rhombohedral WLuAs3 (space group R-3c)
functional: LDA
electronic density of states near the Fermi level (within about 0.2 eV): 0.633 states/eV per atom

rhombohedral lanthanum ferrite
functional: PBE+U
maximum site-projected spin moment: 4.210 μB
experiment: LaFeO3 (orthorhombic perovskite, Pnma): ordered moment = 4.6 μB (for Fe)

rhombohedral NbLiP2 (space group R-3m)
functional: PET-MAD-S 1.6 (machine-learned potential)
second-order elastic constant C44: 31.10 GPa
Poisson's ratio (Voigt–Reuss–Hill average): 0.286
longitudinal wave velocity of the polycrystalline aggregate: 5.296 km/s
transverse acoustic velocity vT in polycrystalline form: 2.898 km/s
ΘD (elastic): 373.9 K

monoclinic Al3AgNa2O6 (space group C2/m), C2/m-type order, 56% pairs of dissimilar atoms
functional: PBEsol
calculated density: 4.634 g cm⁻³
mean nearest-neighbour distance: 2.046 Å
lattice parameter a: 11.11 Å
b: 8.639 Å
length of lattice vector c: 4.997 Å
conventional unit cell angle β: 98.67 °